Task: estimate the revPBE result for GeHf3O8 (space group Amm2, #38) (remark: doubtful: it includes the strain energy of another functional's geometry).
Answer: energy per atom referenced to the Pmmm atomic arrangement -5.883 meV atom⁻¹

Q: What does DFT-LDA give for beta-SnSe (+1.6% biaxial strain in the (010) plane) (remark: doubtful)?
A: The calculated band gap E_g is 0.5 eV.
When unstrained SnSe (orthorhombic (GeS-type, Pnma)) is measured, the band gap is 0.99 eV (single crystal, 20 K, x-polarised optical absorption).

Task: estimate the WC result for AlBN2 (space group P3m1, #156) (remark: doubtful: it includes the strain energy of another functional's geometry).
Answer: formation energy from the elements -1.1 eV atom⁻¹

Q: What does DFT (PBE) give for ordered Sc0.75In0.25N (space group R-3m, #166)?
A: The effective mass of electrons is 0.44 m_e.

Q: What does PBE+D3(BJ) give for GaCuCl4 (space group P2/m, #10) (remark: without LO-TO splitting)?
A: The ω_max(Γ) is 285 cm⁻¹.

Q: What does DFT (PBEsol) give for VTaO5 (space group P2_1/m, #11)?
A: The cell volume per atom is 13 Å3/atom.
Experimentally, VTaO5 (Pnma) has a volume of 16.19 Å³/atom (diffraction).

Q: What does DFT (PBEsol) give for AuPt (space group P-6m2, #187)?
A: The cell volume per atom is 16 Å3/atom.

Task: estimate the DFT (PBE) result for Sn2HfPb3S9 (space group Cmmm, #65) (remark: doubtful: it includes the strain energy of another functional's geometry).
Answer: formation energy from the elements -0.4 eV atom⁻¹